First-principles data

PET-OMat-S (machine-learned potential) gives Cr2AlNbSe6 (space group R3) a shear modulus (Hill average) of 37.18 GPa, a Young's modulus (Hill average) of 91.46 GPa, an elastic constant C11 of 111.9 GPa, an elastic constant C12 of 31.48 GPa, an elastic constant C13 of 37.10 GPa and an elastic constant C33 of 78.19 GPa.
r2SCAN predicts that PtCo3Si4 (space group Amm2) has a density of states within about 0.2 eV of the Fermi level of 0.306 states/eV per atom, a spin polarisation near the Fermi level of -45.64 % and a largest spin moment on one atom of 0.804 μB.
RPBE+D3 predicts that Hg$_{4}$Mg$_{2}$Se$_{3}$Te$_{3}$ (space group P3m1, trigonal) has a volume of 32.0 Å³ per atom.
r2SCAN predicts that Mn$_{2}$PtPd intermetallic (space group P4/mmm, tetragonal) (remark: not the ground state) has a density of states within about 0.2 eV of the Fermi level of 0.449 states/eV per atom, a mean Fermi velocity of 6.909 10⁵ m/s, a spin polarisation near the Fermi level of -32.10 % and a largest spin moment on one atom of 4.137 μB. In the lab, it shows an ordered moment of 4.093 μB (L1_0 (CuAu-I type), Pt/Pd disordered, for Mn, 296 K, neutron powder diffraction).
MACE-MPA-0 (machine-learned potential) gives the sodium lithium copper selenide NaLiCu$_{2}$Se$_{2}$ (space group P4mm, tetragonal) (-3% uniaxial strain along [001]) (remark: without LO-TO splitting) a highest zone-center phonon of 205 cm⁻¹.
PBE gives γ-CuTi-type AgTi (+1.5% uniaxial strain along [100], other dimensions held) a density of states within about 0.2 eV of the Fermi level of 0.443 states/eV per atom and a mean Fermi velocity of 4.156 10⁵ m/s.
PBE gives CoPt (space group Pm-3m) a volume of 13.7 Å³ per atom. Experimentally, CoPt (P4/mmm) has a volume of 13.34 Å³/atom (diffraction).
HSE06@PBE gives AlTaO4 (space group Cmc21) a calculated band gap of 5.03 eV.